Computed values

Calculations on Cu3 I6 Y1 (Pmn2₁) with HSE06 yield a calculated band gap Eg of 2.70 eV.
Calculations on the (111) surface of orthorhombic Ag2SO4 (Fddd) with r2SCAN+rVV10 yield an E_vac − E_VBM of 5.56 eV.
Calculations on K2 Pt1 S1 (Cmcm) with HSE06 yield a magnetic moment of 0.00 μ_B/atom.
Calculations on the (0 1 0) surface of Cs2 Cu1 O4 Sb1 (P2₁/m) with r2SCAN yield a surface energy per unit area of 0.29 J/m².
With HSE06, we obtain for M'-YTaO4 (P2/c) a calculated Eg (direct) of 6.12 eV. When YTaO4 (C2/c) is measured, the optical gap is 5.0 eV (single crystal, absorption edge from Tauc plots of polarized transmittance).
With PBEsol, we obtain for Al4 Ca1 Co1 La1 Ni1 (P2₁/m) a magnetic moment of 0.00 μ_B/atom.
With r2SCAN+rVV10, we obtain for Bi1 Li1 Se2 (C2/c) a formation energy per atom of -0.82 eV per atom.
Calculations on the (1 1 0) surface of trirutile MnSb₂O₆ with r2SCAN yield a surface energy per unit area of 0.84 J/m².
Calculations on N5 O1 Ti6 (C2/m) with r2SCAN yield a crystallographic density Dx of 5.41 g cm⁻³, an energy relative to competing phases of 3 meV per atom, an E_coh per atom of 6.65 eV per atom and a density of states at the Fermi level of 0.49 per eV per atom.
With r2SCAN, we obtain for Mn5 O16 Sc3 Ti4 (Pm) a maximum local magnetic moment of 4.09 Bohr magnetons, a magnetization of 0.43 T and a ferromagnetic stabilization energy relative to the lowest competing magnetic order of -41 meV per magnetic atom.
With r2SCAN, we obtain for Ag1 K1 O4 Y2 (P3̄m1) a cell volume per atom of 16.2 A^3/atom.
With r2SCAN, we obtain for the (2 1 0) surface of B2 Ta1 W1 (P2₁/m) (remark: on (210), next to Ta, at a higher saddle than the lowest, with the bond at 1.24 Å) a transition-state energy ETS for dissociative adsorption of N₂ (r²SCAN) of 0.64 eV.